{"formula": "TaWVC3", "sg": "P3m1, #156", "xc": "DFT-PBE", "cell volume per atom [Å^3/atom]": 10}
{"formula": "Al3PAs2", "sg": "I-4m2, #119", "xc": "PET-MAD-S 1.6 (machine-learned potential)", "cell volume per atom [Å^3/atom]": 22}
{"formula": "Hf2ZrO6", "sg": "Immm", "xc": "MACE-MPA-0 (machine-learned potential)", "cell volume per atom [Å^3/atom]": 11}
{"formula": "MnFePtPd", "sg": "Pmmm", "xc": "DFT-PBE", "remark": "not the ground state", "electronic density of states near the Fermi level (within about 0.2 eV) [states/eV per atom]": 1.040, "⟨vF⟩ [10⁵ m/s]": 3.083, "near-EF spin polarization [%]": -57.21, "highest spin magnetic moment among all atomic sites [μ_B]": 3.571}
{"formula": "NaLi5Bi2", "sg": "P3m1", "xc": "GW (G₀W₀@PBE)", "computed minimum direct band gap [eV]": 1.138}
{"formula": "SnGeS2Se2", "sg": "P2/m, #10", "xc": "rev-vdW-DF2", "formation energy per atom [eV/atom]": -0.3}
{"formula": "GaAs", "sg": "P63/mmc, #194", "xc": "PBE+D3(BJ)", "lowest zone-center optical phonon frequency (negative if imaginary) [cm⁻¹]": 95.05}
{"formula": "ordered BeSe0.25S0.75", "sg": "P-43m, #215", "xc": "SCAN", "cell volume per atom [Å^3/atom]": 15}
{"formula": "CdHgSe2", "sg": "P3m1", "case": "+1.5% uniaxial strain along [1-100], other dimensions held", "xc": "DFT-PBE", "computed band gap Eg [eV]": 0.0}
{"formula": "GeSi2", "sg": "C2/c, #15", "case": "-3.6% biaxial strain in the (001) plane, other dimensions held", "xc": "GFN1-xTB (tight binding)", "E(ε) − E(0) [meV/atom]": 39.94, "half-trace of the in-plane stress tensor (compression negative) [GPa]": -8.466}
{"formula": "cubic TiSrO3", "sg": "Pm-3m, #221", "experimental value": "electron mass 1.8 mₑ (roughly, a density-of-states mass, at light doping, below 9 K, from the electronic specific heat, on Nb-doped single crystals)", "xc": "rSCAN", "effective mass of electrons [mₑ]": 0.60}
{"formula": "SiGe", "sg": "R-3m", "case": "+1% biaxial strain in the (10-10) plane", "experimental value": "Si0.5Ge0.5 (diamond-type random alloy, Fd-3m): highest zone-centre phonon 490 cm⁻¹ (film, 300 K, Raman scattering)", "xc": "DFT-PBE", "remark": "without LO-TO splitting", "top zone-centre optical mode [cm⁻¹]": 465}
{"formula": "MgO", "sg": "Pm-3n", "experimental value": "MgO (Fm-3m): band gap 7.8 eV (direct)", "xc": "DFT-r2SCAN", "computed band gap Eg [eV]": 3.4}
{"formula": "Sb2Te3", "case": "two-dimensional crystal", "xc": "PBE+D3(BJ)", "effective mass of electrons [mₑ]": 0.10}
{"formula": "ordered Ga0.75Al0.25N", "sg": "Cm, #8", "experimental value": "Ga0.75Al0.25N (alloy, P63mc): band gap 3.95 eV (film, 106 nm, 300 K, spectroscopic ellipsometry)", "xc": "HSE06@PBE", "computed band gap Eg [eV]": 3.7}
{"formula": "Hf2Ti3C2N3", "sg": "R3m, #160", "case": "-2.4% biaxial strain in the (0001) plane", "xc": "PET-OMat-S (machine-learned potential)", "cell volume per atom [Å^3/atom]": 10}